Computed values

Heusler Ni₂HfSn
functional: rev-vdW-DF2
formation energy: -0.51 eV/atom

lorandite (TlAsS₂)
functional: r2SCAN+D4
lattice constant a: 6.185 Å
lattice constant b: 11.417 Å
lattice constant c: 12.409 Å
cell angle β: 104.12 degrees

wittichenite (BiCu₃S₃)
functional: RPBE
highest phonon at Γ with LO-TO splitting: 311 cm⁻¹

K4Ge(P2S6)2 [C2/c]
functional: HSE06+D3
computed least direct gap: 3.20 eV

gurimite (barium orthovanadate)
functional: r2SCAN0
volume: 15.7 Å³/atom
measured: volume 15.88 Å³/atom (diffraction)

marcasite-type iron diselenide
functional: rev-vdW-DF2
formation energy: -0.41 eV/atom
measured: formation enthalpy -108.7 kJ/mol (powder, 298.15 K, assessed thermochemical data)

alpha-manganese arsenide [P6₃/mmc]
functional: PBE+D3
formation energy: -0.26 eV/atom
measured: formation enthalpy -59.9 kJ/mol (powder)

zinc chromite (ZnCr₂O₄) [Fd3̄m]
functional: r2SCAN+U, harmonic
remark: without LO-TO splitting
highest zone-center phonon: 687 cm-1
measured: highest zone-centre phonon 688 cm⁻¹ (cubic spinel, single crystal, 300 K, Raman scattering)

haydeeite (Cu₃Mg(OH)₆Cl₂)
functional: HSEsol
magnetic moment: 0.17 μB/atom

NaSi₃BO₈ [P1̄]
functional: revTPSS
isotropic shear modulus: 45.6 GPa
isotropic Young's modulus: 111 GPa
isotropic Poisson's ratio: 0.218
elastic constant C11: 208 GPa
elastic constant C12: 8.3 GPa
elastic constant C13: 45.1 GPa

barium tetratitanate (BaTi₄O₉) [Pmmn]
functional: r2SCAN+D4
formation energy: -3.42 eV/atom

barium manganese arsenide (BaMn₂As₂) [I4/mmm]
functional: rev-vdW-DF2
volume: 21.7 Å³/atom

lithium metagermanate (Li₂GeO₃) [Cmc2₁]
functional: optB88-vdW
elastic constant C33: 135 GPa
elastic constant C44: 51.2 GPa
elastic constant C66: 36.7 GPa

monoclinic thallium gallium diselenide, on the HSE06 structure
functional: HSE06 with spin-orbit coupling
computed band gap: 1.90 eV
measured: band gap 1.95 eV (monoclinic, indirect)

ZnAl2O4 spinel [Fd-3m]
functional: PBEsol
formation energy: -2.70 eV/atom
measured: formation enthalpy -493.6 kcal/mol (gahnite, 298 K)

diopside (calcium magnesium metasilicate)
functional: rev-vdW-DF2
lattice constant a: 9.800 Å
lattice constant b: 8.917 Å
lattice constant c: 5.276 Å
cell angle β: 105.69 degrees
measured: a = 9.747, b = 8.932, c = 5.249 Å (powder XRD, on the paper's own axes)